DFT results

At the DFT (PBEsol) level, orthorhombic Cd3ZnS2Se2 (space group Amm2) shows an a-axis lattice constant of 3.927 Å, a cell parameter along the b axis of 10.54 Å and a length of lattice vector c of 8.201 Å.
At the DFT (PBEsol) level, the point defect As_{Si} (site 2 of 2) in orthorhombic CaPd3Si2 (space group Imm2) (1 in 12) shows an a-axis lattice constant of 7.144 Å, a cell parameter along the b axis of 9.887 Å, a length of lattice vector c of 5.641 Å and a volumetric strain based on volume per atom of 0.890 %.
At the DFT (r2SCAN) level, the point defect Cl_{O} (4-fold site) in orthorhombic CaCuPtO4 (space group Imma) (1 in 16) shows an a-axis lattice constant of 5.808 Å, a cell parameter along the b axis of 6.157 Å, a length of lattice vector c of 9.980 Å, an average distance from the impurity site to the 4 nearest atoms of 2.610 Å and a volumetric strain based on volume per atom of -0.353 %.
According to DFT (r2SCAN), the point defect Co_{Si} in BC8 Si (1 in 64) has an a-axis lattice constant of 6.620 Å, an average distance from the impurity site to the 4 nearest atoms of 2.248 Å and a volumetric strain based on volume per atom of -1.213 %.
At the DFT (PBEsol) level, TiPd2Zn3 (space group P4mm) shows an a-axis lattice constant of 3.171 Å and a length of lattice vector c of 8.502 Å.
According to DFT (r2SCAN), CuPtBiS3 (space group P212121) has an a-axis lattice constant of 4.953 Å, a cell parameter along the b axis of 7.753 Å and a length of lattice vector c of 12.64 Å. When it is measured, a = 4.925, b = 7.715, c = 12.838 Å (diffraction, on the paper's own axes).
At the DFT (r2SCAN) level, the point defect Sb_{Se} (next to 3 Cu and 1 Ta) in tetragonal Cu6TaNbSe8 (space group I-4m2) (1 in 16) shows an a-axis lattice constant of 8.022 Å, a length of lattice vector c of 11.38 Å, an average distance from the impurity site to the 4 nearest atoms of 2.615 Å and a volumetric strain based on volume per atom of 0.733 %.
At the DFT (r2SCAN) level, the point defect Al_{Mg} (11-fold site) in hexagonal BaMg6Ag4 (space group P-6m2) (1 in 18) shows an a-axis lattice constant of 7.967 Å, a length of lattice vector c of 4.539 Å, an average distance from the impurity site to the 11 nearest atoms of 3.039 Å and a volumetric strain based on volume per atom of -1.046 %.
According to DFT (r2SCAN), the point defect Zn_{In} (next to 1 As and 3 Sb) in trigonal InAl2As2Sb (space group P3m1) (1 in 8) has an a-axis lattice constant of 4.168 Å, a length of lattice vector c of 20.95 Å, an average distance from the impurity site to the 4 nearest atoms of 2.537 Å and a volumetric strain based on volume per atom of -1.545 %.
At the DFT (PBEsol) level, the point defect Nb_{Co} in PdCoO2 delafossite (14.3% Nb) shows an a-axis lattice constant of 2.826 Å, a length of lattice vector c of 18.07 Å, an average distance from the impurity site to the 6 nearest atoms of 2.012 Å and a volumetric strain based on volume per atom of 3.345 %.
At the DFT (r2SCAN) level, S substituting for N (site 2 of 4) in HfZr4CN4 (space group I4mm) (1 in 20) shows an a-axis lattice constant of 3.272 Å, a length of lattice vector c of 23.16 Å, an average distance from the impurity site to the 6 nearest atoms of 2.483 Å and a volumetric strain based on volume per atom of 1.873 %.
At the DFT (r2SCAN) level, the point defect Ga_{Sn} in cubic SiSn (space group F-43m) (1 in 16) shows an a-axis lattice constant of 5.985 Å, an average distance from the impurity site to the 4 nearest atoms of 2.441 Å and a volumetric strain based on volume per atom of -1.482 %.
According to DFT (r2SCAN), tetragonal SrRuIrGa2 (space group I-4m2) has an a-axis lattice constant of 4.292 Å and a length of lattice vector c of 10.42 Å.
According to DFT (r2SCAN), Fe substituting for V in VPt9Pd2 (space group P4/mmm) (1 in 4) (remark: doubtful) has an a-axis lattice constant of 3.910 Å and a length of lattice vector c of 11.77 Å.
At the hybrid DFT (HSE06) level, LaPO4 (space group P6222) shows an a-axis lattice constant of 7.229 Å and a length of lattice vector c of 6.452 Å. In experiments on it, a = 7.1, c = 6.48 Å (hexagonal).
At the DFT (r2SCAN) level, monoclinic YPtAg (space group P21/m) shows an a-axis lattice constant of 4.526 Å, a cell parameter along the b axis of 5.617 Å, a length of lattice vector c of 5.318 Å, a ρ_calc of 10.63 g/cm3, a mean NN distance of 2.865 Å and a mean separation ⟨d⟩ between yttrium and its 11 closest neighbors of 3.107 Å.